How well do first-principles methods describe Na2Zn(SeO4)2·2H2O (P-1)?

Volume. Calculations give 10.51 Å³/atom with r2SCAN+rVV10 and 10.75 Å³/atom with r2SCAN. In the lab it is 10.91 Å³/atom (diffraction).